First-principles data

DFT (PBEsol) run on B1 GeC finished: V/N = 10.2 Å³ per atom
DFT (PBEsol) run on ZrTaTi6 (Amm2) finished: V/N = 17.5 Å³ per atom
MACE-MPA-0 (machine-learned potential) run on ordered Zr0.5Ti0.5Se2 (C2/m) finished: V/N = 26.2 Å³ per atom; vs measured: Zr0.5Ti0.5Se2 (P2/m): volume = 23.13 Å³/atom (diffraction)
WC run on InGaAl2O6 (Cm) finished: V/N = 10.4 Å³ per atom